Simulation summary

FePt3Cu2 in P4/mmm | SOGGA | net magnetic moment μ: 0.66 Bohr magnetons per atom
Mg3Y2Co2 in C2/m, +1.5% biaxial strain in the (010) plane | r²SCAN | cell volume per atom: 20.8 Å3/atom
magnesium carbodiimide in P63/mmc | r²SCAN | me*: 0.74 m_e
LuGaSn2 in P4/nmm | r2SCAN+D3(BJ) (remark: doubtful: it includes the strain energy of another functional's geometry) | E_f: -0.36 eV per atom
C10F8 in P21/c | vdW-DF3-opt2 | cell volume per atom: 11.8 Å3/atom [experimental value: volume = 11.76 Å³/atom (100 K, diffraction)]
Cu2CdGeS4 in Aem2 | HSE06 | cell volume per atom: 20.2 Å3/atom [experimental value: Cu2CdGeS4 (Pmn21): volume = 19.85 Å³/atom (diffraction)]
Co5Fe in Cmmm | BLYP | density of states N(E) averaged over approximately EF ± 0.2 eV: 1.013 states/eV per atom | near-EF spin polarization: -69.86 % | max. atomic spin moment ms: 2.591 μB
CdLa2MnO6 in R3, R3 order with 43% unlike pairs | HISS | computed band gap Eg: 4.27 eV
K2SCl4Br2 in I4/mmm | r²SCAN | cell volume per atom: 27.3 Å3/atom
Al5N3PAs in Imm2 | M06-SX | computed band gap Eg: 0.72 eV
xenon in Fm-3m, at 4 GPa | optB88-vdW | cell volume per atom: 41.7 Å3/atom
SnBi2HfO6 in R3 | MACE-MPA-0 (machine-learned potential) | cell volume per atom: 16.0 Å3/atom